crystal  symmetry  system  theory  remark  result  lab value
Fe4CaB4  P42/n, no. 86  -  DFT (PBE)  -  largest local magnetic moment (spin contribution) 0.610 μ_B  -
shandite-type Sn2Co3S2  -  -  DFT (PBEsol)  -  largest local magnetic moment (spin contribution) 0.317 μ_B  ordered moment = 0.3 μB (rhombohedral shandite, for Co, earlier transport measurements as cited)
Al2FeLa3O9  Cmmm, no. 65  -  r2SCAN+rVV10  doubtful  largest local magnetic moment (spin contribution) 1.666 μ_B  -
CoFeF4  Cmmm, no. 65  -0.8% uniaxial deformation along [010]  DFT (PBE)  -  largest local magnetic moment (spin contribution) 3.627 μ_B  -
CrNaSe2  R-3m, no. 166  +2% isotropic strain within the (0001) plane  r2SCAN meta-GGA  -  largest local magnetic moment (spin contribution) 3.213 μ_B; strain energy per atom 6.169 meV/atom; direction-averaged in-plane stress σip (positive for tension) 2.383 GPa  unstrained CrNaSe2 (R-3m): ordered moment = 2.36 μB (for Cr, powder neutron diffraction)
AlCo2F9  C2, no. 5  -  r2SCAN meta-GGA  -  largest local magnetic moment (spin contribution) 3.210 μ_B  -
TaMn3KO9  Pmn21, no. 31  -  PBE+U  -  largest local magnetic moment (spin contribution) 3.340 μ_B  -
PbFe2BaO6  P4/mmm, no. 123  -  DFT (PBEsol)  -  largest local magnetic moment (spin contribution) 2.870 μ_B  -
MnCd2O4  Fmmm, no. 69  -  revPBE  -  largest local magnetic moment (spin contribution) 2.236 μ_B  -
Mn7SnO12  R-3  -  PBE+U  -  largest local magnetic moment (spin contribution) 4.010 μ_B  -
spinel Cr2ZnO4  -  (001) biaxial strain, ε∥ = +2.4%, ε⊥ = 0  LDA+U  not the ground state  largest local magnetic moment (spin contribution) 2.960 μ_B  -
MnPb2TeO6  I4/mmm, no. 139  -  PBE+U  -  largest local magnetic moment (spin contribution) 4.560 μ_B  -
CoBr2  P-3m1, no. 164  lattice fixed to that of FeBr2  DFT-LDA  -  largest local magnetic moment (spin contribution) 2.430 μ_B  unstrained CoBr2 (hexagonal, P-3m1): ordered moment = 2.8 μB (for Co, neutron diffraction)
AlGa2GdO6  R3, no. 146  -  DFT (PBEsol)  -  largest local magnetic moment (spin contribution) 6.780 μ_B  -
NiNa2Cl4  I41/amd, no. 141  ferromagnetic  r2SCAN meta-GGA  -  largest local magnetic moment (spin contribution) 1.563 μ_B  -
TaTi3O8  P2/m, no. 10  lattice fixed to that of Ti3VO8  DFT-LDA  -  largest local magnetic moment (spin contribution) 0.000 μ_B  -
Cs2VOF5  Cmcm  -  r2SCAN meta-GGA  -  largest local magnetic moment (spin contribution) 0.000 μ_B  -
FeCuAsO4  Pnma, no. 62  -  PBE+U  -  largest local magnetic moment (spin contribution) 3.750 μ_B  -
Ti6Co16Si7  Fm-3m  -  DFT (PBE)  -  largest local magnetic moment (spin contribution) 0.000 μ_B  -
PtMnTe2  Pmma, no. 51  +2% uniaxial deformation along [100]  HSE06 hybrid DFT  -  largest local magnetic moment (spin contribution) 4.178 μ_B  -
CrBr3  -  2D sheet, +1% in-plane biaxial strain  DFT (PBEsol)  -  largest local magnetic moment (spin contribution) 2.857 μ_B  -
epsilon-V2LiO5  -  -  r2SCAN meta-GGA  -  largest local magnetic moment (spin contribution) 0.575 μ_B  -
Cs6Ba3FeSb4  P63/mmc  -  DFT (PBE)  -  largest local magnetic moment (spin contribution) 2.840 μ_B  -
Cr4MgCoO8  F-43m, no. 216  -  HSE06 hybrid DFT  not the ground state  largest local magnetic moment (spin contribution) 2.910 μ_B  -